At the DFT-PBE level, ZnPbNa2Br6 (space group P4/mmm) (under 1.5 GPa pressure) shows a calculated E_g^dir of 1.719 eV.

At the PBE0@PBE level, BiSr3NaO6 (space group R-3c) (uniaxially strained by -1.2% along [1-100]) shows a calculated E_g^dir of 4.188 eV.

According to optB88-vdW, WSTe (space group R3m) (biaxial ε_∥ = -0.5%, (0001) plane) has a calculated E_g^dir of 1.558 eV.

At the HSE06@PBE level, Ta3Al3N8 (space group P-6) (under 15 GPa pressure) shows a calculated E_g^dir of 2.951 eV.

According to HSE06@PBE, Zn4SnSiO8 (space group I-4) (-0.5% biaxial strain in the (110) plane) has a calculated E_g^dir of 3.645 eV.

According to HSE06@PBE, an isolated sheet of GaTe (+1.5% in-plane biaxial strain) has a calculated E_g^dir of 1.998 eV.

At the DFT-PBE level, Al2MgO4 (space group Imma) (biaxial ε_∥ = +2.4%, (010) plane) shows a calculated E_g^dir of 4.269 eV.

According to DFT-PBE, α-GaAsO4 (space group P3121) (biaxial ε_∥ = -3%, (11-20) plane) has a calculated E_g^dir of 3.090 eV.

At the PBE0 level, BaCuSeF (space group P4/nmm) shows a calculated E_g^dir of 3.188 eV. Experimentally, BaCuSeF (P4/nmm) has a band gap of 3.0 eV (optical measurement).

At the HSE06@PBE level, HfSe2 (space group P21/c) (+2% biaxial strain in the (100) plane) shows a calculated E_g^dir of 1.687 eV. Experimentally, unstrained HfSe2 (1T, P-3m1) has a smallest direct gap of 2.02 eV (reflectivity).

At the DFT (LDA) level, TaBiBa2O6 (space group Pmm2) (biaxial ε_∥ = +3%, (100) plane) shows a calculated E_g^dir of 2.076 eV. Experimentally, TaBiBa2O6 (R-3) has a band gap of 3.2 eV (film, 40 nm, optical absorption).

At the PBE0@PBE level, ordered Sn0.5Ge0.5N (space group Ima2) (biaxial ε_∥ = -0.75%, (001) plane) shows a calculated E_g^dir of 2.752 eV.

At the GW (G₀W₀@PBEsol) level, Ga4TeSe2S (space group P3m1) (biaxial ε_∥ = +3%, (0001) plane) (remark: doubtful: the gap is so narrow that the bands may be crossed or inverted) shows a calculated E_g^dir of 0.178 eV.

At the GW (G₀W₀@PBE) level, TaNbO5 (space group Pm) shows a calculated E_g^dir of 4.178 eV.

According to PBE0@PBE, rutile SnO2 (space group P42/mnm) (+3% uniaxial strain along [001], other dimensions held) has a calculated E_g^dir of 3.027 eV. When unstrained SnO2 (rutile, P42/mnm) is measured, the band gap is 3.5 eV.

According to HSE06@PBE, ZnZrO3 (space group R3c) has a calculated E_g^dir of 5.593 eV.